First-principles data

compound  space group  case  functional  remark  result  lab value
Al<sub>5</sub>P<sub>2</sub>As<sub>3</sub>  Cm, #8  -  PET-OMat-S (machine-learned potential)  -  volume 22.4 Å3/atom  -
LaMn2F11  I4/mcm  -  PBE+U  -  magnetic moment per atom 0.00 μB/atom  -
CaCu5-type lanthanum pentanickel  -  +0.8% biaxial strain in the (0001) plane  GGA-PBEsol  -  unit cell dimension a 4.956 Å; c 3.898 Å; mass per unit volume 8.659 g cm⁻³; mean distance to the closest neighbouring atom 2.492 Å; shortest Ni–X distance (X in the first shell) 2.418 Å; distance from Ni to its farthest first-shell neighbor 2.478 Å  unstrained LaNi5 (CaCu5 type, P6/mmm): a = 5.02, c = 3.988 Å; unstrained LaNi5 (P6/mmm): density = 8.3 g/cm³ (298 K, as-cast)
Al3SbAs2  P3m1  -  LDA  -  CBM effective mass 0.08 m_e  -
CdMnSe<sub>2</sub>  C2/m, #12  +0.5% biaxial strain in the (010) plane  PET-OMat-S (machine-learned potential)  -  strain-induced change in total energy 0.323 meV per atom; average of the two in-plane principal stresses (tension taken as positive) 0.457 GPa  -
silicon(IV) selenide  P6<sub>3</sub>/mmc, #194  -  r²SCAN+D3(BJ)  doubtful: it relaxed to a cell whose proportions differ from the given one's by over 8%  ΔH<sub>f</sub> 0.04 eV atom⁻¹  SiSe2 (phase not stated): formation enthalpy = -177.6 kJ/mol (single crystal, 298.15 K, fluorine combustion calorimetry)
PbMg<sub>2</sub>SeTe<sub>2</sub>  Cm, #8  -  GGA-PBEsol  without LO-TO splitting  top zone-centre optical mode 282 cm-1  -
high-temperature clinoenstatite (magnesium metasilicate)  C2/c, #15  +1% uniaxial strain along [001]  PET-MAD-S 1.6 (machine-learned potential)  -  strain-induced change in total energy 0.621 meV per atom; uniaxial tensile stress (negative in compression) 1.895 GPa  -
CaF2-type nickel disilicide  -  +1% biaxial strain in the (111) plane  GGA-PBE  without LO-TO splitting  top zone-centre optical mode 315 cm-1  -
CrNb<sub>3</sub>S<sub>6</sub>  P6<sub>3</sub>22, #182  -  GGA-PBE  -  magnetic moment per atom 0.30 μB/atom  saturation moment per atom = 0.268 μB (sqrt3 x sqrt3 Cr-intercalated 2H-NbS2, single crystal, 2 K, M(H) magnetometry)
Al<sub>2</sub>SbPO<sub>8</sub>  P222, #16  on the lattice of Al2BiPO8  PBE+D3(BJ)  -  mean distance to the closest neighbouring atom 1.738 Å; mean distance d<sub>avg</sub> of the 4 nearest atoms from the Sb site 1.944 Å  -
Cu<sub>2</sub>Cd<sub>3</sub>P<sub>10</sub>  R3m, #160  +0.5% uniaxial strain along [1-100]  GGA-PBEsol  -  unit cell dimension a 7.410 Å; c 17.95 Å; mass per unit volume 4.534 g cm⁻³; mean distance to the closest neighbouring atom 2.275 Å; shortest P–X distance (X in the first shell) 2.184 Å; distance from P to its farthest first-shell neighbor 2.306 Å  -